{"formula": "HgCd₂SeTe₂", "sg": "#5", "xc": "DFT-r2SCAN", "average volume per atom [Å3/atom]": 29.7}
{"formula": "MgBaB₂O₅", "sg": "#5", "case": "+1% (100) biaxial strain", "xc": "DFT-r2SCAN", "average volume per atom [Å3/atom]": 13.3}
{"formula": "ZrRu₄Ge₃", "sg": "#229", "xc": "DFT-r2SCAN", "average volume per atom [Å3/atom]": 14.4}
{"formula": "PNO", "sg": "#9", "case": "+2% (001) biaxial strain", "xc": "DFT-r2SCAN", "average volume per atom [Å3/atom]": 12.9}
{"formula": "aluminium sulfide (Al₂S₃)", "sg": "#12", "xc": "vdW-DF", "average volume per atom [Å3/atom]": 23.9}
{"formula": "NiPtMo₂", "sg": "#25", "xc": "DFT-PBEsol", "average volume per atom [Å3/atom]": 13.9}
{"formula": "Ir₂Ti₂Ca", "sg": "#139", "case": "under 2.5 GPa pressure", "xc": "SevenNet-l3i5 (machine-learned potential)", "average volume per atom [Å3/atom]": 19.4}
{"formula": "PtBaSi₃", "sg": "#107", "xc": "DFT (LDA)", "average volume per atom [Å3/atom]": 19.0}
{"formula": "ordered In₀.₈Al₀.₂N", "sg": "#160", "xc": "DFT-PBEsol", "average volume per atom [Å3/atom]": 14.5}
{"formula": "Zr₃Ag", "sg": "#139", "xc": "DFT (LDA)", "average volume per atom [Å3/atom]": 19.9, "measured": "Zr3Ag (P4/mmm): volume = 20.78 Å³/atom (diffraction)"}
{"formula": "ordered Li₂SnSe₁.₅S₀.₅Te", "sg": "#1", "xc": "r2SCAN0", "average volume per atom [Å3/atom]": 27.0}
{"formula": "MgLu3O", "sg": "Pm-3m", "case": "+3% biaxial strain in the (111) plane", "xc": "SCAN+rVV10", "average volume per atom [Å3/atom]": 21.0}
{"formula": "IrTa₃Zr₂", "sg": "#166", "xc": "MS-PBEl", "average volume per atom [Å3/atom]": 19.1}
{"formula": "ordered GaP₀.₆As₀.₄", "sg": "#160", "xc": "DFT (LDA)", "average volume per atom [Å3/atom]": 20.7}
{"formula": "Mg2SeTe", "sg": "P4/mmm", "xc": "WC", "average volume per atom [Å3/atom]": 23.7}
{"formula": "Re₃Nb", "sg": "#131", "xc": "DFT-r2SCAN", "average volume per atom [Å3/atom]": 15.5}
{"formula": "Ga₂AgMg₆", "sg": "#189", "xc": "DFT-PBEsol", "average volume per atom [Å3/atom]": 19.5}
{"formula": "ordered Nb₀.₁₂₅Ta₀.₈₇₅", "sg": "#123", "xc": "r2SCAN+rVV10", "average volume per atom [Å3/atom]": 17.9}
{"formula": "Al₂TaW₅", "sg": "#115", "xc": "EAM (force field)", "average volume per atom [Å3/atom]": 17.0}
{"formula": "GaY₃N", "sg": "#221", "xc": "r2SCAN-L", "average volume per atom [Å3/atom]": 21.1}
{"formula": "Ca2La4In2SO", "sg": "I4/mmm", "xc": "DFT-PBEsol", "average volume per atom [Å3/atom]": 27.4}
{"formula": "NiRuMo₂", "sg": "#139", "xc": "DFT-HSE06", "average volume per atom [Å3/atom]": 13.5}
{"formula": "W₂VCN₂", "sg": "#5", "xc": "DFT-HSE06", "average volume per atom [Å3/atom]": 9.6}
{"formula": "RhIrMo₂", "sg": "#25", "xc": "DFT-r2SCAN", "average volume per atom [Å3/atom]": 14.6}